Computed values

crystal  symmetry  system  functional  remark  result  measured
LaFeO3  Pm-3m  on the lattice of LaAlO3  GGA-PBEsol  -  mean distance to the nearest neighbour 2.042 Å; mean distance from the Fe site to its 6 nearest neighbours 1.886 Å  -
Pt4SiGe3  Pm  -0.5% biaxial strain in the (100) plane  r²SCAN  -  density of states within about 0.2 eV of the Fermi level 0.219 states/eV per atom  -
C3Ge3Si5Sn  P3m1  [0001] axis strained uniaxially by +0.5%  GFN1-xTB (tight binding)  -  density of states within about 0.4 eV of the Fermi level 0.103 states/eV per atom; energy relative to the unstrained cell 0.259 meV/atom; uniaxial stress, positive in tension 0.914 GPa  -
S3SeZn4  P-43m  -  GGA-PBEsol  -  static permittivity 9.3  -
Ba2O6TiZr  P4/mmm  +3% shear deformation between [001] and [110]  GGA-PBE  -  calculated band gap 2.11 eV  unstrained Ba2O6TiZr (alloy, Pm-3m): band gap 3.3 eV (diffuse reflectance)
Ti4PtSi3  Pm  -  SevenNet-l3i5 (machine-learned potential)  -  energy of formation -0.82 eV per atom  -
ZrVN2  R-3m  -  MACE-MPA-0 (machine-learned potential)  -  volume 10.4 Å³ per atom  -
GeO4Si  P21  [100] axis strained uniaxially by +3%  GGA-PBEsol  -  volume 15.2 Å³ per atom  -
Cd4SSeTe2  Pm  +1% uniaxial strain along [010]  GGA-PBEsol  doubtful: the gap is so narrow that the bands may be crossed or inverted  calculated smallest direct gap 0.019 eV  -
Mo2SeTe3  P3m1  +1.5% biaxial strain in the (0001) plane, other dimensions held  GGA-PBE  -  hole mass (harmonic mean over directions) 1.204 m_e  -
AsNa3Se4  P-421c  biaxially strained by +0.75% in the (001) plane  GGA-PBEsol  -  lattice constant a 7.331 Å; lattice constant c 7.265 Å; density 3.910 g/cm³; mean distance to the nearest neighbour 2.586 Å; shortest distance from Na to its first shell of neighbours 2.980 Å; longest distance from Na to its first shell of neighbours 3.734 Å  -
BaAl2ZrSe6  I-42m  -  SevenNet-0 (machine-learned potential)  -  volume 23.9 Å³ per atom  -
wurtzite aluminium nitride  -  -  PBE0  -  calculated smallest direct gap 6.280 eV  band gap 6.28 eV
Ga2NP  P3m1  [0001] axis strained uniaxially by +1.2%  r2SCAN+SOC  -  density of states within about 0.2 eV of the Fermi level 0.066 states/eV per atom  -
YScO3  P2/m  +0.5% biaxial strain in the (001) plane  PET-OMAD-S+D3(BJ) (machine-learned potential)  -  energy relative to the unstrained cell 0.265 meV/atom; mean in-plane stress, positive in tension 0.715 GPa  -
N2TaW  P3m1  [0001] axis strained uniaxially by +1%  WC  -  density of states within about 0.2 eV of the Fermi level 0.785 states/eV per atom; mean Fermi velocity 2.631 10⁵ m/s  -
Pb4SSeTe2  Pm  -  HSE03  -  calculated band gap 0.88 eV  -
In8SeSTe6  Cmm2  at 4.5 GPa  GGA-PBE  -  lattice constant a 7.008 Å; lattice constant b 11.26 Å; lattice constant c 11.09 Å; density 6.809 g/cm³; mean distance to the nearest neighbour 2.871 Å; shortest distance from In to its first shell of neighbours 2.526 Å  -
SiSn  C2/c  biaxially strained by -1% in the (001) plane  MACE-MPA-0 (machine-learned potential)  -  lowest optical phonon at the zone centre (negative if imaginary) 61.52 cm⁻¹  -
Mo  Im-3m  +1.5% biaxial strain in the (001) plane  RPBE  -  density of states within about 0.2 eV of the Fermi level 0.637 states/eV per atom; mean Fermi velocity 7.666 10⁵ m/s  -
BN  F-43m  -  HSE06@PBE  -  calculated band gap 5.85 eV  band gap 6.1 eV (cubic, single crystal, indirect, absorption onset, reflectance and transmittance)
barium nickel tetrafluoride  Cmc21  [100] axis strained uniaxially by -1.5%  vdW-DF  doubtful  mean electron mass 1.84 electron masses  -
cubic rubidium tantalate  -  -  GGA-PBEsol  doubtful: it includes the strain energy of another functional's geometry  energy relative to the Amm2 structure 0.42 meV/atom  -
GaB2N2P  Cm  -  rev-vdW-DF2  -  calculated band gap 1.02 eV  -